| Crystal | Space group | Case | experimental value | Theory | Result |
|---|---|---|---|---|---|
| Au2Ag | I4/mmm | - | - | isotropic Eliashberg theory in PBEsol | superconducting temperature by isotropic Eliashberg theory 0.0 K |
| ScHO | F-43m | - | - | r2SCAN+rVV10 | formation energy -2.4 eV per atom |
| BaBr2Cl4 | P2/m | - | - | DFT-r2SCAN | formation energy -1.3 eV per atom |
| LaBiOS2 | P4/nmm | - | - | DFT-r2SCAN | electronic permittivity by r2SCAN 11.68 |
| CuZnP | F-43m | - | - | DFT-r2SCAN | electronic permittivity 19.15; lowest optical vibration at Γ 108 cm⁻¹ |
| clinopyroxene CaZnGe2O6 | C2/c | - | volume 12.01 Å³/atom (298 K, diffraction) | DFT-r2SCAN | volume 12 Å³ per atom |
| InGa3 | R-3m | - | - | DFT-r2SCAN | volume 21 Å³ per atom |
| TiAgF5 | Immm | - | - | DFT-r2SCAN | volume 16 Å³ per atom |
| PdMgSr | P4/nmm | wavelength: 800, thickness: 10 | - | DFT-PBEsol | yellowness b* 8; chroma C* 10; share of sunlight that a flat surface absorbs 33 %; transmittance of daylight through a film 10 nm thick 44 %; width of the hyperbolic range of photon energy 0.00 eV; contrast of the reflectance between polarisations at 800 nm 0 points |
| tetradymite (Bi2Te2S) | - | - | density 7.3 g/cm³ (tetradymite) | r2SCAN+D3 | density 7.34 g/cm³; energy above competing phases -9 meV/atom |
| AuAg3Br4 | Pm-3m | - | - | r2SCAN+rVV10 | formation energy -0.3 eV per atom |
| Hg3Ga2S2Br4 | Pnnm | - | - | r2SCAN+rVV10 | density 6.03 g/cm³; energy above competing phases 10 meV/atom; cohesive energy 2.51 eV/atom |
| PbSr2O3 | Imm2 | - | - | r2SCAN+rVV10 | formation energy -2.4 eV per atom |
| ThOCl2 | P21/m | - | - | DD-r2SCANH with spin-orbit coupling | excess of the least direct gap over the band gap by DD-r2SCANH 0.00 eV |
| NiAs-type ZrTe | P63/mmc | - | - | DFT-r2SCAN | computed band gap 0.0 eV |
| RbAu | Fm-3m | - | RbAu (CsCl type, Pm-3m): density 6.78 g/cm³ | r2SCAN+rVV10 | density 5.85 g/cm³; energy above competing phases 111 meV/atom; cohesive energy 2.47 eV/atom |
| In2PH4I3 | P3m1 | - | - | DD-r2SCANH with spin-orbit coupling | excess of the least direct gap over the band gap by DD-r2SCANH 0.29 eV |
| Na4SrP2 | R-3m | - | - | DFT-HSE06 | computed least direct gap 1.57 eV |
| SbBr2Cl | Cc | - | - | PBE+D3 | formation energy -0.7 eV per atom |
| Sb4AsF15 | Ama2 | - | - | DFT-r2SCAN | volume 17 Å³ per atom |
| Li2CuAlP2 | I-42d | - | - | DFT-r2SCAN | magnetic moment 0.0 μB per atom |
| AlNaTe2 | I4/mcm | - | - | DFT-r2SCAN | formation energy -0.8 eV per atom |
| LiNO3·H2O | P1 | wavelength: 532 | - | crystal optics for second-harmonic generation (r2SCAN's bands, shifted to HSE06's gap) | birefringence at 532 nm 0.184; shortest phase-matched harmonic 228 nm |
| UGeV2O10 | C2/c | - | - | DFT-HSE06 | computed least direct gap 3.63 eV |